compound	space group	system	theory	theoretical Eg [eV]	measured
Mo₃Se₂Br₂	P1̄	-	HSE06	2.08	-
tetragonal lead(II) oxide	-	-	HSE06+D3	1.76	band gap = 1.96 eV (α, direct)
CsYZn₂Se₄	C2/m	-	HSE06	3.14	-
RbScO₂	R3̄m	-	GW (G0W0 from r²SCAN)	5.78	-
cadmium chloride	P4₂/nmc	-	r²SCAN+D4	3.32	CdCl2 (phase not stated): band gap = 6.7 eV (35 K, approximate, onset of interband transition above exciton peak, reflectance)
sulvanite Cu₃NbTe₄	-	-	HSE06	1.54	-
In2Ge2O7	Fd-3m	-	HSE06	3.16	In2Ge2O7 (C2/m): band gap = 4.43 eV
Ba₃GeO	Pnma	-	r²SCAN+rVV10	0.44	optical gap = 0.58 eV (at an unstated temperature, by diffuse reflectance, on a polycrystal)
lead tetrafluoride	I4₁/amd	-	HSE06	3.23	-
YTeBr	Pmmn	-	HSE06	1.92	-
stannite-type Cu₂ZnSiTe₄	-	-	HSE06	1.04	band gap = 1.47 eV (stannite, 300 K, direct)
beryllium silicate	I4̄	-	r2SCAN	6.94	Be2SiO4 (R-3): band gap = 8.5 eV (single crystal, 300 K, estimate from VUV reflection and luminescence excitation spectra)
K3BiSe3	P213	-	r²SCAN+rVV10	2.39	-
Tl3VSe4	I-43m	start: r²SCAN	GW (G0W0 from r²SCAN)	2.46	-
cubic SrZrO3	Pm-3m	-	HSE06	4.88	-
Li₂Al₂Si₃O₁₀	P1̄	-	HSE06	7.29	-